| Compound | Space group | Case | Theory | Result | expt. |
|---|---|---|---|---|---|
| GdRh4C | P6/mmm | - | PBE+U | energy of formation -0.25 eV per atom | - |
| In2Si2O7 (indium pyrosilicate) | C2/m | (100) biaxial strain, ε = +1.5% | PBE | energy relative to the unstrained cell 3.637 meV/atom; mean in-plane stress, positive in tension 3.345 GPa | - |
| B2 TiRu | - | - | PBEsol | density of states within about 0.2 eV of the Fermi level 0.254 states/eV per atom; mean Fermi velocity 7.363 10⁵ m/s; melting point 2478 K | melting point = 2130 °C, or 2403 K (CsCl, congruent) |
| PtSSe | - | atomically thin sheet | PBE | electron affinity 4.45 eV | - |
| ordered Sc0.6Ga0.4N | C2/m | (100) biaxial strain, ε = -0.75% | PBEsol | lattice constant a 10.29 Å; lattice constant b 3.086 Å; lattice constant c 7.484 Å; density 5.477 g/cm³; mean distance to the nearest neighbour 2.146 Å; shortest distance from Sc to its first shell of neighbours 2.154 Å | - |
| GeC3O8 | C2 | - | r2SCAN | energy of formation -1.11 eV per atom | - |
| InS | Pnnm | - | r2SCAN | volume 24.9 Å³ per atom | volume = 23.29 Å³/atom (diffraction) |
| SrMg2N2 | P4mm | - | LDA | computed smallest direct gap 1.382 eV | - |